DFT results

When SnPt$_3$Te$_8$ [P$\bar{3}$m1, no. 164] is calculated with r2SCAN+D3(BJ), the calculated band-gap energy is 0.00 eV.
When bismuth telluride (Bi$_2$Te$_3$) [Fmm2, no. 42] is calculated with rev-vdW-DF2, the calculated band-gap energy is 0.25 eV. In experiments on Bi2Te3 (R-3m), the band gap is 0.13 eV (298 K).
We ran r²SCAN on CoPd$_2$PtS$_6$ [R$\bar{3}$, no. 148] (keeping the CoPd$_2$PtSe$_6$ lattice) and found that its calculated band-gap energy is 0.00 eV.
We ran PBE0 on Cd3HgS2Te2 [Pmm2] and found that its calculated band-gap energy is 1.72 eV.
We ran HSE on GeSiO$_4$ [Fdd2, no. 43] (+3% uniaxial deformation along [001]) and found that its calculated band-gap energy is 6.33 eV.
When Mn$_2$Rh$_5$Cu [I4/mmm, no. 139] (P = 4 GPa) is calculated with r²SCAN (remark: not the ground state), the calculated band-gap energy is 0.00 eV.
We ran GGA-PBEsol on hexagonal close-packed nickel (applied [0001]–[1$\bar{1}$00] shear of +2.25%) and found that its calculated band-gap energy is 0.00 eV. In the lab, unstrained Ni (Fm-3m) shows a band gap of 0 eV (a metal, no gap).
When CdSnO3 [R-3c] (+1% biaxial strain in the (0001) plane) is calculated with WC, the calculated band-gap energy is 0.67 eV. As measured, unstrained CdSnO3 (perovskite) has a band gap of 3.0 eV.
When Hf$_3$VS$_8$ [R$\bar{3}$m, no. 166] is calculated with GGA-PBEsol, the calculated band-gap energy is 0.00 eV.
When carbon diselenide (CSe$_2$) [Pnma, no. 62] is calculated with r2SCAN0, the calculated band-gap energy is 4.08 eV.
When Al$_6$N$_2$P$_3$As [P3m1, no. 156] (P = 8 GPa) is calculated with HSE, the calculated band-gap energy is 0.28 eV.
When B2 cobalt monosilicide (-1.6% uniaxial deformation along [001]) is calculated with N12, the calculated band-gap energy is 0.00 eV.
We ran r2SCANh on Mg4ZnSeTe4 [R3m] and found that its calculated band-gap energy is 2.63 eV.
We ran HSE06+D3(BJ) on NbSn2Se2S4 [C2/m] and found that its calculated band-gap energy is 0.00 eV.
We ran vdW-DF-C09 on Mg$_4$ZnS$_4$Se [R3m, no. 160] and found that its calculated band-gap energy is 2.38 eV.
When Ba$_3$In$_2$O$_6$ [I4/mmm, no. 139] is calculated with PBE0, the calculated band-gap energy is 2.90 eV. Experimentally, Ba3In2O6 (I4/mmm) has a band gap of 2.8 eV (tetragonal, powder).
We ran HSE12s+SOC on Sc6Bi2SbTe3 [C2/m] (-4.5% biaxial strain in the (001) plane) and found that its calculated band-gap energy is 0.00 eV.
We ran CAM-B3LYP on RbYbSe$_2$ [R$\bar{3}$m, no. 166] ((0001)-plane biaxial strain: -0.5%) (remark: 4f levels left out) and found that its calculated band-gap energy is 5.62 eV.
We ran GGA-PBEsol on CZTS (Cu$_2$ZnSnS$_4$) [Pm, no. 6] and found that its calculated band-gap energy is 0.00 eV.
We ran DFT-LDA on In2PSb [Pmc21] and found that its calculated band-gap energy is 0.00 eV.
We ran GGA-PBEsol on NaScAg2Cl6 [R3] (at 6 GPa) and found that its calculated band-gap energy is 2.60 eV.
When MgZnPbVO6 [R3] is calculated with r²SCAN, the calculated band-gap energy is 0.00 eV.
We ran GGA-PBEsol on Al$_5$N$_2$PAs$_2$ [Imm2, no. 44] and found that its calculated band-gap energy is 0.00 eV.
We ran GFN1-xTB (tight binding) on B$_6$As$_5$Sb [Cm, no. 8] ((001)-plane biaxial strain: -2%) and found that its calculated band-gap energy is 0.70 eV.